At the r2SCAN level, intermetallic Li$_{3}$Cd$_{2}$In$_{3}$ (Immm) shows a bulk modulus of 40 GPa.

At the r²SCAN+rVV10 level, strontium calcium molybdenum oxide (Sr$_{2}$CaMoO$_{6}$) (I4/m) shows a formation energy of -2.98 eV/atom.

At the r²SCAN+rVV10 level, Cd$_{3}$Te$_{2}$Se (Cc) (temperature: 300) shows a lattice thermal conductivity in its best direction at 300 K by the Boltzmann equation in r2SCAN of 3.64 W/(m K), a mean lattice thermal conductivity with one isotope of each element at 300 K by the Boltzmann equation in r2SCAN of 3.42 W/(m K), a share of the heat-carrying phonons' scattering that is by four-phonon collisions at 300 K by the Boltzmann equation in r2SCAN of 29.3 %, a free path beyond which half of the heat is carried at 300 K by the Boltzmann equation in r2SCAN of 171.7 nm, a lattice thermal conductivity along a at 300 K by the Boltzmann equation in r2SCAN of 3.60 W/(m K) and a lattice thermal conductivity along b at 300 K by the Boltzmann equation in r2SCAN of 3.05 W/(m K).

According to r²SCAN+rVV10, the (310) surface plane of thallium zinc tin telluride (Tl$_{2}$ZnSnTe$_{4}$) (I-42m) has a surface energy of 0.39 J/m2.

According to r2SCAN, the (11-2) surface plane of technetium silicide (Tc$_{5}$Si) (C2/m) has a surface energy of 2.47 J/m2.

At the r²SCAN+rVV10 level, mercury aluminum sulfide (HgAl$_{2}$S$_{4}$) (Fd-3m) shows a volume of 19.4 Å³/atom. As measured, HgAl2S4 (I-4) has a volume of 22.07 Å³/atom (diffraction).

According to the Boltzmann equation for a metal (on r²SCAN's electron-phonon coupling, with PBEsol's spin-orbit correction), Ta5Ga3 (I4/mcm) has a mean free path of electrons at 300 K of 3.2 nm, a phonon-limited resistivity at 300 K of 56.24 μΩ cm, a resistivity at 300 K of a square wire 8 nm wide in r2SCAN, with any correction for spin-orbit coupling of 67.2 μΩ cm, a Drude lifetime of the electrons at 300 K in r2SCAN, with any correction for spin-orbit coupling of 7.5 fs, a ratio of the highest to the lowest resistivity by direction in r2SCAN, with any correction for spin-orbit coupling of 1.33 and a phonon-limited resistivity at 300 K along the best direction in r2SCAN, with any correction for spin-orbit coupling of 51.57 μΩ cm.

According to r2SCAN, ZnCu$_{2}$SiSeS$_{3}$ (Cm) has a density of 4.41 g/cm³, an energy above competing phases of 10 meV/atom and a cohesive energy of 3.79 eV/atom.

At the r2SCAN level, bcc elemental iron (Im-3m) shows a volume of 11.7 Å³/atom. Experimentally, Fe (Im-3m) has a volume of 11.77 Å³/atom (300 K, diffraction).

At the r2SCAN level, intermetallic TiVCu (P4/nmm) shows a theoretical band gap of 0.00 eV.

At the r2SCAN level, barium ruthenium oxide (Ba$_{3}$Ru$_{2}$O$_{9}$) (R-3c) shows a width of the clear window above the lowest plasmon of 0.96 eV, a width of the hyperbolic range of photon energy of 0.48 eV, a chroma C* of 5, a lightness L* of 58, a redness a* of -5 and a yellowness b* of 0.0.

At the PBEsol level, 211 MAX phase chromium aluminium carbide shows a formation energy of -0.23 eV/atom.

At the r2SCAN level, molybdenum gallium carbide (Mo$_{2}$Ga$_{2}$C) (P6$_{3}$/mmc) shows a shear modulus of 94 GPa and a Young's modulus of 237 GPa.

According to r2SCAN, GaSi$_{2}$O$_{6}$ (P-1) has an electronic permittivity by r2SCAN of 2.52.

According to r2SCAN, tantalum chromium boride (TaCrB$_{4}$) (P6/mmm) has a magnetic moment of 0.00 μB/atom.

At the Boltzmann equation in the hybrid HSE06, with Ba's mass set to 275 level, LuBa$_{2}$SbO$_{6}$ (Fm-3m) (temperature: 300, mass of: Ba, mass: 275.0) shows a share of the lattice thermal conductivity that is tunnelling between modes at 300 K by the Boltzmann equation in HSE06, with one element's mass changed of 6.39 %, a share of the heat-carrying phonons' scattering that is by four-phonon collisions at 300 K by the Boltzmann equation in HSE06, with one element's mass changed of 14.8 %, a free path beyond which half of the heat is carried at 300 K by the Boltzmann equation in HSE06, with one element's mass changed of 9.6 nm, a lattice thermal conductivity along a at 300 K by the Boltzmann equation in HSE06, with one element's mass changed of 4.01 W/(m K), a lattice thermal conductivity along b at 300 K by the Boltzmann equation in HSE06, with one element's mass changed of 4.01 W/(m K) and a lattice thermal conductivity along c at 300 K by the Boltzmann equation in HSE06, with one element's mass changed of 4.01 W/(m K).

According to r²SCAN's bands fitted to HSE06's (with spin-orbit coupling), zinc molybdenum nitride (Zn$_{3}$MoN$_{4}$) (Pmn2$_{1}$) has a band gap of the bands used, in HSE06 with spin-orbit coupling of 3.28 eV.

At the r2SCAN level, silver gold oxide (AgAuO$_{2}$) (C2/m) (temperature: 300) shows a lattice thermal conductivity in its best direction at 300 K by the Boltzmann equation in r2SCAN of 23.27 W/(m K), a mean lattice thermal conductivity with one isotope of each element at 300 K by the Boltzmann equation in r2SCAN of 10.08 W/(m K), a share of the heat-carrying phonons' scattering that is by four-phonon collisions at 300 K by the Boltzmann equation in r2SCAN of 21.9 %, a free path beyond which half of the heat is carried at 300 K by the Boltzmann equation in r2SCAN of 18.8 nm, a lattice thermal conductivity along a at 300 K by the Boltzmann equation in r2SCAN of 1.72 W/(m K) and a lattice thermal conductivity along b at 300 K by the Boltzmann equation in r2SCAN of 23.27 W/(m K).

According to r²SCAN with the gap of HSE06, with independent particles, gadolinium disilicate (P-1) has a film's extinction coefficient k at 193 nm of 0.00 and a film's refractive index n at 193 nm of 2.00.

At the r2SCAN level, L12 InZr$_{3}$ shows a phonon-limited resistivity at 300 K along the best direction in r2SCAN of 34.42 μΩ cm, a ratio of the highest to the lowest resistivity by direction in r2SCAN of 1.00, a phonon-limited resistivity at 77 K by Ziman's formula in r2SCAN of 5.92 μΩ cm, a rise of the phonon-limited resistivity with temperature at 300 K in r2SCAN of 0.355 % per K, a Drude lifetime of the electrons at 300 K in r2SCAN of 10.1 fs and a plasma energy in r2SCAN of 3.75 eV.

At the r2SCAN level, PbNb5Se8 (C2/m) shows a bulk modulus of 73 GPa.

At the r2SCAN level, the (21-31) surface plane of intermetallic PrNiZn (P-62m) (without spin polarization) shows a surface energy of 1.18 J/m2.

At the r²SCAN, harmonic level, calcium copper arsenide (Ca$_{2}$Cu$_{6}$As$_{5}$) (I4/mmm) shows a lowest optical phonon at Γ (negative if imaginary) by r2SCAN of -49 cm⁻¹, a highest phonon at Γ without the LO shift by r2SCAN of 223 cm⁻¹, a lowest phonon among the waves that double the cell (negative if imaginary) by r2SCAN of -53 cm⁻¹, a most imaginary phonon (negative, or 0 if there is none) by r2SCAN of -53 cm⁻¹ and a top of the phonon spectrum by r2SCAN of 231 cm⁻¹.

At the r2SCAN level, intermetallic Ta$_{11}$W$_{5}$ (Pm) shows a shear modulus of 65 GPa and a Young's modulus of 177 GPa.

At the Boltzmann equation in the hybrid HSE06 level, zircon-type LuVO4 (I41/amd) shows a share of the lattice thermal conductivity that is tunnelling between modes at 300 K by the Boltzmann equation in HSE06 of 5.00 %, a ratio of the best direction's lattice thermal conductivity to the worst's at 300 K by the Boltzmann equation in HSE06 of 1.24, a lattice thermal conductivity in HSE06 at 300 K in the worst direction of 5.97 W/(m K), a mean width of the phonons, as a share of their frequency, at 300 K by the Boltzmann equation in HSE06 of 2.30 % and a mean lattice thermal conductivity at 300 K by the Boltzmann equation in HSE06 of 6.44 W/(m K). Measurements on it find a thermal conductivity of 8 W/(m K) (single crystal, along c, undoped, approximate literature average).

At the r²SCAN, Reuss's bound at 300 K level, antiperovskite SnY$_{3}$C shows a Reuss bulk modulus at 300 K by r2SCAN of 83.7 GPa.

According to r2SCAN, ordered Ga$_{0.5}$Al$_{0.5}$As$_{0.5}$P$_{0.5}$ (Cc) (temperature: 300) has a lattice thermal conductivity along c at 300 K by the Boltzmann equation in r2SCAN of 34.04 W/(m K).

At the r2SCAN level, Ga8O5(BO4)(BO3)3 (Cm) shows a lattice thermal conductivity in its best direction at 300 K by the Boltzmann equation in r2SCAN of 7.26 W/(m K).

At the r2SCAN level, ordered Mg$_{0.25}$Cd$_{0.25}$Zn$_{0.5}$Se (I-42m) shows a lattice thermal conductivity in its best direction at 300 K by the Boltzmann equation in r2SCAN of 7.63 W/(m K).

At the r²SCAN+rVV10 level, Te$_{2}$SO$_{7}$ (Pmn2$_{1}$) shows a theoretical band gap of a free layer of 4.00 eV.

According to r2SCAN, intermetallic Y$_{3}$Ag$_{3}$Al$_{8}$ (Immm) has a shear modulus of 55 GPa and a Young's modulus of 136 GPa.

According to PBEsol, the (0001) surface plane of intermetallic Ca$_{5}$CuPb$_{3}$ (P6$_{3}$/mcm) has a surface energy of 0.66 J/m2.